When TiNbN2 in P4/mmm ((100)-plane biaxial strain: -1%) is calculated with MACE-MPA-0 (machine-learned potential), the average volume per atom is 10 Å^3/atom. When Sn3ZrS8 in R-3m is calculated with MACE-MPA-0 (machine-learned potential), the average volume per atom is 24 Å^3/atom. In experiments on La2O2Te (I4/mmm), the volume is 22.26 Å³/atom (diffraction). We ran RPBE on La2O2Te in I4/mmm and found that its average volume per atom is 23 Å^3/atom. When AlGaBiInSb4 in Aem2 ((100)-plane biaxial strain: -1%) is calculated with PET-OMat-S (machine-learned potential), the average volume per atom is 35 Å^3/atom. We ran PBE on CrNbO4 in Cmmm and found that its average volume per atom is 11 Å^3/atom. When TaHfC2 in P4/mmm is calculated with revPBE, the average volume per atom is 12 Å^3/atom. We ran PBE on ZrTi6Co3Pt18 in P-3m1 and found that its average volume per atom is 15 Å^3/atom. As measured, PtCo (P4/mmm) has a volume of 13.34 Å³/atom (diffraction). We ran PBEsol on L10 PtCo in P4/mmm and found that its average volume per atom is 13 Å^3/atom.